DFT results

At the HSEsol level, eskolaite (chromia) shows a lattice parameter a of 4.905 angstrom and a c of 13.489 angstrom. As measured, it has a = 4.96, c = 13.59 Å (corundum).
According to PBE+D3, K2Mg(CO3)2 [R-3m] has a lattice parameter a of 5.176 angstrom and a c of 17.307 angstrom. In the lab, it shows a = 5.154, c = 17.288 Å (single crystal, synchrotron single-crystal XRD).
According to r2SCAN0, calcite-type vanadium borate [R-3c] has a lattice parameter a of 4.600 angstrom and a c of 14.476 angstrom. In the lab, it shows a = 4.573, c = 14.32 Å (diffraction).
At the revPBE level, InCl3 [C2/m] (remark: it relaxed far from the starting structure) shows a lattice parameter a of 6.692 angstrom, a b-axis lattice constant of 11.591 angstrom, a c of 8.328 angstrom and a beta of 104.73 °. In experiments on it, a = 6.415, b = 11.09, c = 6.292 Å (229.99 K, X-ray diffraction, on the paper's own axes).
At the BEEF-vdW level, GdAl2 [Fd-3m] shows a lattice parameter a of 7.917 angstrom. When it is measured, a = 7.9 Å (powder).
At the LDA level, Os [P63/mmc] shows a lattice parameter a of 2.716 angstrom and a c of 4.289 angstrom. In the lab, it shows a = 2.735, c = 4.318 Å (hcp).
At the PBE+D3 level, perovskite potassium cobalt fluoride shows a lattice parameter a of 4.085 angstrom. When it is measured, a = 4.069 Å (cubic perovskite, single crystal, 293 K, X-ray diffraction).
According to vdW-DF-cx, Cs2Ba3(P2O7)2 [P212121] has a lattice parameter a of 8.986 angstrom, a b-axis lattice constant of 9.552 angstrom and a c of 18.739 angstrom. As measured, Cs2Ba3(P2O7)2 (P212121) has a = 9.017, b = 9.606, c = 18.689 Å (296 K, diffraction, on the paper's own axes).
At the r2SCAN level, HgSb4S8 [C2/c] shows a lattice parameter a of 22.127 angstrom, a b-axis lattice constant of 4.030 angstrom, a c of 30.530 angstrom and a beta of 103.90 °.
According to B3LYP, CrS [C2/c] has a lattice parameter a of 4.147 angstrom, a b-axis lattice constant of 5.914 angstrom, a c of 6.458 angstrom and a beta of 108.06 °.
According to vdW-DF2, B3 beryllium selenide has a lattice parameter a of 5.267 angstrom. Measurements on it find a = 5.11 Å (zincblende).
According to AM05, XA-type Fe2CoSi has a lattice parameter a of 5.524 angstrom. When it is measured, a = 5.64 Å (polycrystal, 295 K, powder X-ray diffraction).
At the r2SCAN-L level, α-ZrSi [Pnma] shows a lattice parameter a of 7.014 angstrom, a b-axis lattice constant of 3.790 angstrom and a c of 5.307 angstrom. In experiments on it, a = 6.993, b = 3.784, c = 5.3 Å (powder, Debye-Scherrer XRD, on the paper's own axes).
At the optB86b-vdW level, LiCa3OsO6 [R-3c] shows a lattice parameter a of 9.232 angstrom and a c of 10.737 angstrom. When it is measured, a = 9.274, c = 10.78 Å (290 K, diffraction).
According to SCAN, Pd2In3 [P-3m1] has a lattice parameter a of 4.528 angstrom and a c of 5.537 angstrom. In experiments on Pd2In3 (P-3m1), a = 4.53, c = 5.5 Å (D5_13 type).
At the PBE0 level, TiB (titanium monoboride) [Pnma] shows a lattice parameter a of 6.069 angstrom, a b-axis lattice constant of 3.032 angstrom and a c of 4.535 angstrom. Experiment gives it a = 6.14, b = 3.06, c = 4.57 Å (polycrystal, Debye-Scherrer X-ray powder diffraction, on the paper's own axes).
At the r2SCAN0 level, HoPt3 [Pm-3m] shows a lattice parameter a of 4.052 angstrom. In experiments on it, a = 4.058 Å (ordered Cu3Au type).
At the PBEsol level, chalcopyrite zinc germanium arsenide shows a lattice parameter a of 5.657 angstrom and a c of 11.182 angstrom. Experimentally, it has a = 5.671, c = 11.153 Å (chalcopyrite, 298 K).
At the r2SCAN level, Tl2CeP2S7 [P21/c] shows a lattice parameter a of 9.534 angstrom, a b-axis lattice constant of 6.766 angstrom, a c of 20.709 angstrom and a beta of 108.80 °.
At the PBE level, Cs3Nb2AsSe11 [Cc] shows a lattice parameter a of 15.591 angstrom, a b-axis lattice constant of 14.461 angstrom, a c of 10.457 angstrom and a beta of 96.53 °.
According to r2SCAN+D4, monoclinic zinc diarsenide has a lattice parameter a of 9.239 angstrom, a b-axis lattice constant of 7.653 angstrom, a c of 7.980 angstrom and a beta of 102.48 °. In experiments on ZnAs2 (P21/c), a = 9.287, b = 7.691, c = 8.01 Å (X-ray diffraction, on the paper's own axes).
According to PBE0, ulexite (NaCaB5O6(OH)6·5H2O) has a lattice parameter a of 6.663 angstrom, a b-axis lattice constant of 8.830 angstrom, a c of 12.866 angstrom, a unit-cell parameter α of 105.01 °, a beta of 90.30 ° and an angle between the a and b axes of 109.50 °.
According to RPBE, B1 cerium monosulfide has a lattice parameter a of 5.758 angstrom. Experiment gives it a = 5.78 Å (NaCl type).
According to rVV10, KAg2PS4 [I-42m] has a lattice parameter a of 6.696 angstrom and a c of 8.213 angstrom. In experiments on it, a = 6.647, c = 8.169 Å (diffraction).